First-principles data

* Ti₃Pt₂NiGe₃ (I-4m2), (001) biaxial strain, ε = +2.4%: DFT (r2SCAN) computed lowest direct bandgap 0.817 eV
* SrAl₂SnO₆ (R32): HSE06@PBE computed energy band gap 2.2 eV
* Li2HOCl (Pnma): PBE0@PBE computed lowest direct bandgap 7.634 eV
* SnGe₃ (P-3m1): DFT-PBE lowest zone-center optical phonon frequency (negative if imaginary) 36.58 cm^-1
* TaNbN (P4/nmm): PET-OMAD-S (machine-learned potential) heat of formation -0.9 eV atom⁻¹
* Hf₂PtS₅Se, nanosheet, uniaxial ΔL/L0 = -1% along the in-plane direction orthogonal to a shortest lattice vector: MACE-MPA-0 (machine-learned potential) total energy per atom referenced to zero strain 0.540 meV per atom, uniaxial stress (tension positive) -0.450 N/m
* CdCl2-type NiCl2 (R-3m), -3% biaxial strain in the (0001) plane: B3LYP net spin moment 0.7 μB/atom
* SnRuAs2 (R3m): DFT-PBEsol unit cell dimension a 4.027 angstrom, cell parameter along the c axis 20.20 angstrom, density ρ 6.489 g/cm³, average nearest-neighbor distance 2.433 angstrom, distance from arsenic to the closest atom in its first coordination shell 2.358 angstrom, first-shell As bond distance (max.) 2.653 angstrom
* Ti₄Cu₅Ni (P4/mmm): DFT-PBE net spin moment 0.3 μB/atom
* YSc₂InN₄ (R-3m), -1.2% [0001] uniaxial strain: hybrid DFT (HSE06) computed energy band gap 1.8 eV
* Mg₂AsI (R3m), +1.5% [11-20] uniaxial strain: MACE-MPA-0 (machine-learned potential) mean atomic volume 32 Å3/atom
* Tl₂Ga₂SeTe₃ (Cmcm): SCAN (remark: doubtful: it includes the strain energy of another functional's geometry) energy relative to the ordered Fmm2 structure -1.204 meV per atom
* Mg₂GeZn₂O₅ (R3m): DFT-PBE average electron effective mass 0.27 m_0
* Cd₄MnS₅ (R3m), (0001) biaxial strain, ε = -3%: PET-OMat-S (machine-learned potential) mean atomic volume 24 Å3/atom
* Ca2FeSbO6 (P21/m), at 4.5 GPa: DFT-PBE (remark: not the ground state) first-shell Fe bond distance (max.) 2.109 angstrom, relative volume variation -3.209 %
* HfSi₃C₄ (P3m1): GFN1-xTB (tight binding) (remark: doubtful: the cell is unstable against strain in DFT) elastic stiffness c44 3.37 GPa
* Ge3Si3N8 (C2): PET-OMat-S+D3(BJ) (machine-learned potential) lowest zone-center optical phonon frequency (negative if imaginary) 180.4 cm^-1
* Nb₂MnB₂ (P4/mbm), AFM stacking of FM (100) layers: DFT-PBE electronic DOS in a window of about ±0.2 eV centered on the Fermi energy 0.544 states/eV per atom, largest on-site spin moment 0.514 Bohr magnetons
* Zn₂CrNi₃O₈ (R-3m): PBE+U unit cell dimension a 5.910 angstrom, cell parameter along the c axis 14.54 angstrom
* B1 gadolinium nitride, (001) biaxial strain, ε = -3%: DFT-PBE electronic DOS in a window of about ±0.2 eV centered on the Fermi energy 0.074 states/eV per atom, spin polarization near the Fermi level 59.57 %, largest on-site spin moment 6.938 Bohr magnetons; vs lab value: GdN (Fm-3m): ordered moment = 7 μB (film, 79.4 nm, for Gd, SQUID saturation magnetisation)
* NaGaTe2 (I4/mcm), on the lattice of NaInTe2: DFT-PBE computed lowest direct bandgap 0.364 eV
* Ga₅AlP₄As₂ (P3m1), +1.6% strain along the [11-20] axis, no transverse cell relaxation: HSE06@PBE computed lowest direct bandgap 1.406 eV
* titanium nitride (TiN), (110) biaxial strain, ε = -1.5%: DFT-PBEsol electronic DOS in a window of about ±0.2 eV centered on the Fermi energy 0.407 states/eV per atom, average band velocity magnitude at EF 7.229 10⁵ m/s
* CdSnTeSe (P-6m2): vdW-DF-C09 mean atomic volume 36 Å3/atom
* BeS (F-43m), on the lattice of BeSe: DFT-PBE average nearest-neighbor distance 2.240 angstrom, average distance from the S site to its 4 nearest neighbors 2.240 angstrom
* ScIn₃O₆ (R3), (0001) biaxial strain, ε = +3%: DFT-PBEsol computed energy band gap 1.8 eV
* Pb₂HfTiO₆ (P4mm): MACE-MPA-0+D3(BJ) (machine-learned potential) lowest zone-center optical phonon frequency (negative if imaginary) 19.74 cm^-1
* Sr₂RuSnO₆ (P4/mmm): SCAN electronic DOS in a window of about ±0.2 eV centered on the Fermi energy 0.390 states/eV per atom
* lead titanate (PbTiO₃) (P4mm): vdW-DF-cx mean atomic volume 12 Å3/atom; vs lab value: volume = 12.62 Å³/atom (298 K, diffraction)
* Ge5CSi10 (P1): DFT-PBEsol electronic DOS in a window of about ±0.4 eV centered on the Fermi energy 0.070 states/eV per atom
* TaNbC₂ (P-6): MACE-MPA-0 (machine-learned potential) heat of formation -0.1 eV atom⁻¹
* HfZr₂TiO₈ (P-4m2): DFT-PBE unit cell dimension a 3.566 angstrom, cell parameter along the c axis 10.55 angstrom, density ρ 6.648 g/cm³, average nearest-neighbor distance 2.031 angstrom, distance from zirconium to the closest atom in its first coordination shell 2.041 angstrom, first-shell Zr bond distance (max.) 2.051 angstrom